First-principles data

## Al2PAs (Pmn21)
DFT (LDA) results
remark: without LO-TO splitting
ω$_{max}$(Γ): 431 cm^-1

## 4H-silicon carbide
PBE+D3(BJ) results
remark: without LO-TO splitting
ω$_{max}$(Γ): 915 cm^-1
experimental value: SiC (3-layer polytype, F-43m): highest zone-centre phonon = 795 cm⁻¹ (Raman)

## rock-salt cesium chloride
RPBE results
remark: without LO-TO splitting
ω$_{max}$(Γ): 70 cm^-1
experimental value: CsCl (Pm-3m): highest zone-centre phonon = 101 cm⁻¹ (film, far-infrared transmission)

## Li2Ag (P6/mmm), on the lattice of Li2Pd
DFT-PBE results
remark: without LO-TO splitting
ω$_{max}$(Γ): 471 cm^-1

## Ca1 Li1 Mg2 (P4/mmm), under biaxial strain of +1.2% in the (001) plane
DFT-PBE results
remark: without LO-TO splitting
ω$_{max}$(Γ): 285 cm^-1

## Cd2AsH (P4/mmm)
DFT-PBEsol results
remark: without LO-TO splitting
ω$_{max}$(Γ): 551 cm^-1

## magnesium arsenide (Pn-3m), under biaxial strain of +1.6% in the (001) plane
DFT-PBEsol results
remark: without LO-TO splitting
ω$_{max}$(Γ): 356 cm^-1

## Ge1 O4 Sn1 (I4$_{1}$/a)
DFT-PBEsol results
remark: without LO-TO splitting
ω$_{max}$(Γ): 766 cm^-1

## SnGe2TiO8 (Cmm2)
PET-MAD-S 1.6 (machine-learned potential) results
remark: without LO-TO splitting
ω$_{max}$(Γ): 812 cm^-1

## GaAl2Sb3 (Imm2)
PET-OMat-S (machine-learned potential) results
remark: without LO-TO splitting
ω$_{max}$(Γ): 306 cm^-1

## magnesium silicon nitride (R3m)
PET-MAD-S 1.6 (machine-learned potential) results
remark: without LO-TO splitting
ω$_{max}$(Γ): 1070 cm^-1
experimental value: MgSiN2 (wurtzite-derived orthorhombic, Pna21): highest zone-centre phonon = 1026 cm⁻¹ (powder, Raman)

## HZO (P-4m2), under biaxial strain of -1% in the (001) plane
DFT-PBEsol results
remark: without LO-TO splitting
ω$_{max}$(Γ): 677 cm^-1